{"compound": "Au2ScAl", "space_group": "Fm-3m", "method": "DFT (PBEsol)", "remark": "not checked against measurements; the phonons aren't converged; the lattice has imaginary phonons at 295 K in one or more functionals", "EPC constant λ": 1.34, "transport e-ph coupling strength λ_tr": 1.40, "ω_log [meV]": 4.44, "expt.": "electron–phonon coupling constant = 0.77 (by McMillan's formula, inverted McMillan formula from Tc and the Debye temperature)"}